According to r2SCAN meta-GGA, orthorhombic barium carbonate (Pnma, #62) has an average volume per atom of 15.3 Å³/atom. Measurements on it find a volume of 15.23 Å³/atom (diffraction).
According to r2SCAN+rVV10, the (001) facet of monoclinic W3Te4Se2 (C2/c, #15) has a specific surface energy of 0.19 J m-2.
According to r2SCAN+U+rVV10, kusachiite (copper bismuth oxide) has a bulk modulus K of 67 GPa.
According to r2SCAN meta-GGA, Sr2La3In2TaO12 (P21/c) has an E_f of -3.06 eV/atom.
At the r2SCAN meta-GGA level, orthorhombic TaPt2 (Pnma, #62) shows an average volume per atom of 15.9 Å³/atom. Experiment gives TaPt2 (Cmcm) a volume of 15.90 Å³/atom (diffraction).
According to r2SCAN meta-GGA, orthorhombic Ba2TiO3(O2) (P212121, #19) has an energy gain upon hole self-trapping of 1.13 eV and a hole polaron level above the VBM of 2.43 eV.
At the r2SCAN+rVV10 level, monoclinic SbAs3Se6 (P21/m, #11) shows an E_f of -0.15 eV/atom.
According to r2SCAN+DMFT at 600 K with a fixed double counting, paramagnetic, CoNi12Ga2Sb (I4/mmm) (double counting: fixed, kelvin: 600) has a DMFT spectral gap in the paramagnetic state of 0.0 eV.